Q: What does HSE06@PBE give for a (111) slab of C in No. 227 (slab thickness 14.4 Å, H-passivated)?
A: The theoretical lowest direct bandgap is 3.323 eV.
As measured, bulk C (diamond, Fd-3m) has a smallest direct gap of 7.12 eV (natural diamond, onset of direct absorption, optical absorption).

Task: estimate the WC result for ordered AlP0.5As0.5 in No. 31.
Answer: theoretical lowest direct bandgap 1.308 eV

Q: What does HSE03 give for a (111) slab of cubic Na2S (film 11.3 angstroms in thickness)?
A: The theoretical lowest direct bandgap is 3.118 eV.

Task: estimate the HSE06@PBE result for a (11-20) slab of AlBN2 in No. 156 (film 7.1 angstroms in thickness).
Answer: theoretical lowest direct bandgap 3.678 eV

Q: What does HSE06@PBE give for diamond cubic Si in Fd-3m?
A: The theoretical lowest direct bandgap is 3.288 eV.
In the lab, it shows a smallest direct gap of 3.48 eV.

Task: estimate the HSE06 result for a (11-20) slab of ZnInAlO4 in No. 160 (film 4.9 angstroms in thickness).
Answer: theoretical lowest direct bandgap 2.703 eV

Q: What does HSE06@PBE give for SnSe2 in No. 122?
A: The theoretical lowest direct bandgap is 2.078 eV.
Experimentally, SnSe2 (CdI2 type, P-3m1) has a smallest direct gap of 1.62 eV (single crystal, 300 K, forbidden direct transitions, optical absorption edge).

Task: estimate the PBE0@PBE result for a slab cut parallel to the (110) plane of KCl (approximately 11 Å thick, with Rb on the outermost K sites).
Answer: theoretical lowest direct bandgap 6.227 eV

Q: What does PBE+D3 give for a (100) slab of cristobalite-type BAsO4 in No. 82 (film 4.6 angstroms in thickness)?
A: The theoretical lowest direct bandgap is 2.768 eV.

Q: What does PBEsol give for a (010) slab of Al2GeSiO7 in No. 8 (film 3.9 angstroms in thickness)?
A: The theoretical lowest direct bandgap is 1.205 eV.

Q: What does HSE06@PBE give for β-PbF2?
A: The theoretical lowest direct bandgap is 5.893 eV.
Experiment gives it a band gap of 5.84 eV (298 K, reflectance).

Task: estimate the rSCAN result for α-cristobalite GeO2 in P41212.
Answer: theoretical lowest direct bandgap 4.116 eV
When GeO2 (rutile, P42/mnm) is measured, the band gap is 4.6 eV.

Task: estimate the HSE06@PBE result for a (010) slab of Ga3P2As in No. 44 (film 11.7 angstroms in thickness).
Answer: theoretical lowest direct bandgap 2.251 eV

Q: What does PBE0@PBE give for the (11-20) surface of Ga3AlN4 in P3m1 (6.3 Å film)?
A: The theoretical lowest direct bandgap is 4.055 eV.
Experiment gives Ga3AlN4 (alloy, P63mc) a band gap of 3.95 eV (film, 106 nm, 300 K, spectroscopic ellipsometry).

Task: estimate the HSE06@PBE result for a (10-10) slab of zincite (ZnO) (film 11.2 angstroms in thickness).
Answer: theoretical lowest direct bandgap 2.572 eV
In the lab, bulk ZnO (wurtzite, P63mc) shows a band gap of 3.4 eV (300 K).

Q: What does HSE06@PBE give for Ag2S in Cmcm?
A: The theoretical lowest direct bandgap is 2.302 eV.
Measurements on Ag2S (P21/c) find a band gap of 0.92 eV (powder, diffuse reflectance spectroscopy).

Task: estimate the PBEsol result for the (10-10) surface of wurtzite CdSe in P63mc (3.7 Å film).
Answer: theoretical lowest direct bandgap 1.726 eV
As measured, bulk CdSe (P63mc) has a band gap of 1.74 eV (300 K).

Task: estimate the PW91 result for a (100) slab of HfSnO4 in No. 65 (film 10.2 angstroms in thickness).
Answer: theoretical lowest direct bandgap 1.121 eV

Task: estimate the PBEsol result for a (100) slab of ordered Ga0.2Al0.8As in No. 44 (film 6.0 angstroms in thickness).
Answer: theoretical lowest direct bandgap 0.524 eV

Q: What does PBE give for a (111) slab of ceria (CeO2) in No. 225 (film 12.5 angstroms in thickness)?
A: The theoretical lowest direct bandgap is 1.863 eV.
Experiment gives bulk CeO2 (cubic fluorite, Fm-3m) a smallest direct gap of 3.27 eV (powder, UV-vis absorption).

Task: estimate the PBE0@PBE result for a (010) slab of Al5InN6 in No. 12 (film 13.3 angstroms in thickness).
Answer: theoretical lowest direct bandgap 2.142 eV

Q: What does PBEsol give for In2MoO6 in No. 136?
A: The theoretical lowest direct bandgap is 0.645 eV.

Task: estimate the LDA result for a (010) slab of AgCuS in No. 63 (film 13.4 angstroms in thickness).
Answer: theoretical lowest direct bandgap 0.493 eV
Measurements on bulk AgCuS (room-temperature orthorhombic (beta), Cmc21) find a band gap of 0.9 eV (optical diffuse reflectance).

Q: What does LDA give for a 2D form of ordered InTe0.5Se0.5 in No. 31 (1L nanosheet)?
A: The theoretical lowest direct bandgap is 1.376 eV.

Task: estimate the HSE03 result for a (11-20) slab of Cd2HgS2Te in No. 156 (film 6.4 angstroms in thickness).
Answer: theoretical lowest direct bandgap 1.952 eV

Q: What does PBE0@PBE give for a (10-10) slab of wurtzite GaN in No. 186 (film 8.3 angstroms in thickness)?
A: The theoretical lowest direct bandgap is 3.549 eV.
In the lab, bulk GaN (hexagonal, P63mc) shows a band gap of 3.45 eV.

Q: What does HSEsol give for a 2D form of kawazulite (Bi2Te2Se) (2-layer stack)?
A: The theoretical lowest direct bandgap is 0.956 eV.
When bulk Bi2Te2Se (R-3m) is measured, the band gap is 0.3 eV.

Q: What does WC give for the (110) surface of CsKSe in F-43m (11.3 Å film)?
A: The theoretical lowest direct bandgap is 1.786 eV.

Q: What does HSE06@PBE give for a sheet of Mo3Se2S4 in P1 (2 layers)?
A: The theoretical lowest direct bandgap is 1.819 eV.

Q: What does HSE06@PBE give for the (11-20) surface of MgZnO2 in P3m1 (9.8 Å film)?
A: The theoretical lowest direct bandgap is 3.863 eV.
Experimentally, MgZnO2 (alloy, P63mc) has a band gap of 4.5 eV (film).

Q: What does PBE0+D3(BJ)-ATM give for a 2D form of Cu2SO4 in No. 70 (2-layer stack)?
A: The theoretical lowest direct bandgap is 4.281 eV.

Task: estimate the r2SCAN+D3(BJ)-ATM result for Sn3ZnO4 in Pmm2.
Answer: theoretical lowest direct bandgap 1.981 eV